Calculated properties

[PBE] aluminum arsenide: ε_∞ (isotropic average) = 9.534, directionally averaged long-wavelength refractive index = 3.088, linear birefringence (e-ray index minus o-ray index) = 0.000; vs observed: electronic permittivity = 8.16, refractive index = 3.1 (zincblende, 300 K)
[GFN1-xTB (tight binding)] AlB4N3As2 in Cm (remark: doubtful: it relaxed to a cell whose proportions differ from the given one's by over 8%): m_e* = 0.97 m₀
[RPBE] tin monosulfide, two-dimensional crystal: conduction band minimum below the vacuum level = 3.2 eV
[MACE-MPA-0 (machine-learned potential)] IrNi3SiGe3 in Pm: formation enthalpy = -0.4 eV atom⁻¹
[PBEsol] ZrSnS4, two-dimensional crystal, uniaxial ΔL/L_0 = +2% along the in-plane direction orthogonal to a shortest lattice vector: conduction band minimum below the vacuum level = 6.4 eV
[PBE] CoAg3Cu2 in P4mm, under 3 GPa: average volume per atom = 14 A^3/atom
[Stillinger-Weber (force field)] CdZnTe2 in P-4m2, uniaxial ε_[001] = +1.6%, ε_⊥ = 0: energy relative to the unstrained structure = 1.637 meV atom⁻¹, applied uniaxial stress (σ > 0 for tension) = 1.052 GPa
[PBEsol] PtGeSeTe in P4/mmm: Θ_D (elastic) = 260.7 K
[PBE] Pb2BiNbO6 in Amm2, uniaxial strain ε = +2% along [001]: longest Nb–X distance (X = first-shell neighbor) = 1.921 Å, avg. transverse strain ε_T = -0.298 %
[r2SCAN] AlSc2InN4 in P4/mmm: computed E_g^dir = 1.390 eV
[WC] TbN in Fm-3m, +1.6% uniaxial strain along [111] (remark: doubtful): near-Fermi-level density of states (DOS, window half-width ≈ 0.2 eV) = 0.809 states/eV per atom, spin polarisation of the electronic states near the Fermi level = -82.05 %
[PBE+D3(BJ)] W3MoS4Se4 in Pm, uniaxial strain ε = +1.5% along [010]: longest Se–X distance (X = first-shell neighbor) = 2.545 Å, avg. transverse strain ε_T = -0.261 %
[PET-OMat-S (machine-learned potential)] Cs4RhCuC4 in P-3m1: average volume per atom = 29 A^3/atom
[PBEsol] Sc2InBN4 in P2/m: formation enthalpy = -0.9 eV atom⁻¹
[PBE] WAsI in P-6m2, under 1 GPa: near-Fermi-level density of states (DOS, window half-width ≈ 0.2 eV) = 0.748 states/eV per atom
[rev-vdW-DF2] tetragonal bismuth oxybromide: average volume per atom = 21 A^3/atom; vs observed: volume = 20.64 Å³/atom (diffraction)
[LDA] InAlPSb in R3m, +2% biaxial strain in the (0001) plane, other dimensions held (remark: without LO-TO splitting): highest phonon wavenumber at q = 0 (without LO–TO splitting) = 405 1/cm
[LDA] Li3Ga in Fm-3m, uniaxial strain ε = -1% along [111]: computed E_g = 0.0 eV
[PBE] CoCu in P3m1, (0001) biaxial strain, ε = +0.5%: near-Fermi-level density of states (DOS, window half-width ≈ 0.2 eV) = 0.727 states/eV per atom, spin polarisation of the electronic states near the Fermi level = -53.19 %, maximum site-projected spin moment = 1.694 μ_B, energy relative to the unstrained structure = 0.458 meV atom⁻¹, mean in-plane normal stress in the tension-positive convention = 1.859 GPa
[SevenNet-0 (machine-learned potential)] wurtzite AlP in P63mc: bulk modulus B_0 = 86 GPa; vs observed: AlP (F-43m): bulk modulus = 95 GPa
[SevenNet-l3i5 (machine-learned potential)] TiNbSi4 in F222, uniaxial strain ε = +1.6% along [100]: energy relative to the unstrained structure = 2.061 meV atom⁻¹, applied uniaxial stress (σ > 0 for tension) = 2.794 GPa
[PBEsol] InAl3O6 in Pm: formation enthalpy = -2.5 eV atom⁻¹
[r²SCAN+D3(BJ)-ATM] MgZnO2 in R3m, (0001) biaxial strain, ε = +1.2% (remark: without LO-TO splitting): highest phonon wavenumber at q = 0 (without LO–TO splitting) = 553 1/cm
[PBE+D3(BJ)] BiTaSe4 in P-6m2, (0001) biaxial strain, ε = +0.75%: near-Fermi-level density of states (DOS, window half-width ≈ 0.2 eV) = 0.749 states/eV per atom, energy relative to the unstrained structure = 0.985 meV atom⁻¹, mean in-plane normal stress in the tension-positive convention = 0.916 GPa
[PBEsol] double perovskite Ba2ScNbO6 in Fm-3m, +0.8% biaxial strain in the (001) plane: static dielectric constant ε_0 = 60; vs observed: unstrained Ba2ScNbO6 (phase not stated): static permittivity = 35.7 (ceramic, microwave)
[GFN1-xTB (tight binding)] GeSi15 in P3m1, applied [0001]–[11-20] shear of +2.4%: computed E_g^dir = 0.781 eV
[MACE-MPA-0 (machine-learned potential)] NiCu2 in I4/mmm: average volume per atom = 12 A^3/atom
[r²SCAN+D3(BJ)] Na2AgAl3O6 in C2/c: harmonic mean of the directional hole effective masses = 1.719 m₀, total energy with respect to the C2/m configuration with 67% unlike-atom pairs = -8.062 meV atom⁻¹
[PET-OMat-S (machine-learned potential)] PdAgCoIn in P3m1: softest optical mode frequency at q = 0 (negative if unstable) = 65.74 1/cm
[rev-vdW-DF2] PbSnSSe in Amm2: average volume per atom = 27 A^3/atom
[PBE] MoSeTe in P-6m2: computed E_g^dir = 0.573 eV
[r2SCAN] cadmium germanium arsenide in Aem2, (100) biaxial strain, ε = +1.6%: energy relative to the unstrained structure = 4.380 meV atom⁻¹, mean in-plane normal stress in the tension-positive convention = 1.741 GPa